With r2SCAN meta-GGA, we obtain for Pt substituting for Ir (site 1 of 2) in Sc2Ir3Rh3B4 [P2/m] (1 in 6) an electronic DOS in a window of about ±0.4 eV centered on the Fermi energy of 0.360 states/eV per atom.
With r2SCAN meta-GGA, we obtain for Y3IrCu2Al3 [P-62m] an electronic DOS in a window of about ±0.4 eV centered on the Fermi energy of 0.775 states/eV per atom.
Calculations on Al3Nb3Pd2 [P-62m, hexagonal] with DFT (PBEsol) yield a volume per atom of 17 Å³ per atom.
With r2SCAN meta-GGA, we obtain for the Al6AsSb5(100) surface [C2, monoclinic] (film thickness 19.3 Å) an E_vac − E_VBM of 5.1 eV.
With TM, we obtain for the CdO3SnZn(010) surface [P21/m, monoclinic] (film thickness 4.4 Å) an electron affinity χ of 4.0 eV.
With HSE03, we obtain for C11b AlCr2 (remark: doubtful: the average over energy may be far from the value at the Fermi level itself, and can even change the other way) an electronic DOS in a window of about ±0.4 eV centered on the Fermi energy of 0.519 states/eV per atom.
With r2SCAN meta-GGA, we obtain for the Co4Ge6Mg(001) surface [I-42m, tetragonal] (film thickness 12.9 Å) a surface formation energy of 1.4 J/m2.
With v2-sregTM, we obtain for AgPd2Se4 [I41/amd, tetragonal] an electronic DOS in a window of about ±0.4 eV centered on the Fermi energy of 0.488 states/eV per atom.
Calculations on the Ca2InPt2(100) surface [C2/c, monoclinic] (film thickness 19.3 Å) with r2SCAN meta-GGA yield a WF of 3.3 eV.
Calculations on the ordered LaPtSb0.5P0.5(11-20) surface [P3m1, trigonal] (film thickness 6.6 Å) with SOGGA (remark: doubtful: it includes the strain energy of another functional's geometry) yield a surface formation energy of 1.2 J/m2.
Calculations on the (101) surface of Ca4PdAg [P4/mcc] (9.5 Å film) with r2SCAN meta-GGA yield a surface formation energy of 0.6 J/m2.
Calculations on the (100) surface of SrAgTaS4 [P21/m] (11.8 Å film) with r2SCAN meta-GGA yield a surface formation energy of 0.5 J/m2.
With r2SCAN meta-GGA, we obtain for Zr3Al2 [P42/mnm] an electronic DOS in a window of about ±0.4 eV centered on the Fermi energy of 0.949 states/eV per atom.
Calculations on a neutral oxygen vacancy (site 1 of 2) in Nb3O6W [P1, triclinic] (30-atom host supercell) with HSE06 hybrid DFT (remark: doubtful: the cells may differ in a second way, such as a distortion that only some of them made, so their differences needn't come from the stated change) yield an electronic DOS in a window of about ±0.4 eV centered on the Fermi energy of 0.254 states/eV per atom.
With DFT-LDA, we obtain for CaNi3Si2 [P6/mmm] an electronic DOS in a window of about ±0.4 eV centered on the Fermi energy of 0.559 states/eV per atom.
With DFT (PBEsol), we obtain for a (010) thin film of NiPt5 (around 12 angstroms thick, outermost platinum swapped out for copper) a net magnetic moment μ of 0.2 μ_B/atom.
Calculations on a neutral antimony vacancy in Pd3S2Sb2 [I213, cubic] (28-atom host supercell) with WC yield an electronic DOS in a window of about ±0.4 eV centered on the Fermi energy of 0.316 states/eV per atom.
With r²SCAN+SOC, we obtain for BaMg2Si2 [I4/mmm, tetragonal] a volume per atom of 24 Å³ per atom. When BaMg2Si2 (I4/mmm) is measured, the volume is 23.98 Å³/atom (diffraction).
Calculations on a (101) film of Ti4PtZn (about 9 Å thick, with Hf for the outermost Ti) with DFT (PBEsol) yield a theoretical band gap Eg of 0.0 eV.
Calculations on the (110) surface of NiCuAl2 [Fm-3m] (8.2 Å film) with PET-OMat-S (machine-learned potential) yield a surface formation energy of 1.2 J/m2.
With r2SCAN meta-GGA, we obtain for CoTa2 [I4/mcm, tetragonal] a cell parameter a of 6.080 Å and a unit cell dimension c of 4.966 Å. As measured, it has a = 6.116, c = 4.969 Å (diffraction).
With r2SCAN meta-GGA, we obtain for Cs2Pt2NiSe4 [Fmmm] a cell parameter a of 6.731 Å, a b lattice parameter of 10.76 Å, a unit cell dimension c of 14.53 Å, a ρ of 6.508 g/cm3, a mean nearest-neighbour (NN) spacing of 2.668 Å and a smallest interatomic separation of 2.340 Å.
Calculations on Hf substituting for Pd in B2 PdAl [Pm-3m] (1 in 16) with DFT (PBEsol) (remark: doubtful) yield a substitution energy of 2.3 eV.
With DFT-LDA, we obtain for MgTi2C [R3m] an electronic DOS in a window of about ±0.2 eV centered on the Fermi energy of 0.731 states/eV per atom and a mean Fermi speed of 2.585 10⁵ m/s.